First-principles data

Crystal  Symmetry  System  Method  Calculated band gap [eV]  experiment
(010) Ni3Te2Se4 surface  C2/m  5.5 Å thick film  DFT (PBEsol)  0.00  -
GaSe  Amm2  -  DD-r²SCANH  2.07  GaSe (phase not stated): band gap = 2.13 eV (0 K)
CsIF  I4/mmm  (110) surface, 12.3 Å film  mBEEF  2.77  -
Co-Ni-Al compound Co4NiAl5  P4/mmm  (110) slab, 4.0 Å thick film  DFT (PBEsol)  0.00  -
YbFe2Ge2  I4/mmm  -  hybrid DFT (HSE06)  0.00  band gap = 0 eV (a metal, no gap)
Y-Au-Al compound Y3Au2Al  P4/mmm  -  hybrid DFT (HSE06)  0.00  -
Ba-Rh-Cu compound BaRhCu2  R3m  -  hybrid DFT (HSE06)  0.00  -
Ti-Ga compound Ti3Ga  -  (111) film, approximately 9 Å thick  DFT (PBEsol)  0.00  -
lithium indium sulfide (LiInS2)  Pna21  (100) slab, 3.4 Å thick film  hybrid DFT (HSE06)  3.53  bulk LiInS2 (Pna21): band gap = 3.59 eV (298 K)
yttrium scandium antimonide (YSc2Sb3)  I4/mmm  -  DFT (LDA)  0.00  -
Au-Ag-Sn compound Au6Ag5Sn  C2/m  (010) slab, 4.4 Å thick film  hybrid DFT (HSE06)  0.00  -
(110) NiAsO4 surface  I41md  13.2 Å thick film  PBEsol+DMFT  0.00  -
MoCu2Ru2Ni3  Pmm2  -  AM05  0.00  -
(110) In3Se2S2 surface  C2/m  3.7 Å thick film  DFT (PBEsol)  0.00  -
Ru-Ir compound Ru5Ir  P-62m  -  hybrid DFT (HSE06)  0.00  -
cadmium zinc telluride (CdZnTe2)  Pmc21  (110) slab, 7.7 Å thick film  hybrid DFT (HSE06)  2.36  -
Ir-Pt-Cu-Ni compound Ir4Pt4Cu5Ni  P1  -  hybrid DFT (HSE06)  0.00  -
ScPd2AgGa2  P-3m1  (11-20) surface, 8.8 Å film  hybrid DFT (HSE06)  0.00  -
cesium iridium sulfide (CsIrS2)  P63/mmc  (11-20) slab, 7.5 Å thick film  DFT (r2SCAN)  0.83  -
SnGe6Se3S2Te2  Imm2  -  hybrid DFT (HSE06)  0.32  -
Ta-Nb-Mo-Mn compound TaNbMoMn  F-43m  (110) slab, 11.0 Å thick film  DFT (PBEsol)  0.00  -
lanthanum palladium nickel germanide (LaPdNiGe2)  P4/nmm  (100) slab, 6.3 Å thick film  optB86b-vdW  0.00  -
magnesium gold antimonide (MgAuSb)  -  (110) film, about 11 Å thick, orientation given in the ordered crystal's axes, with tin in place of the outermost magnesium  hybrid DFT (HSE06)  0.00  -
barium germanide (BaGe3)  I4/mmm  -  hybrid DFT (HSE06)  0.00  band gap = 0 eV (a metal, no gap)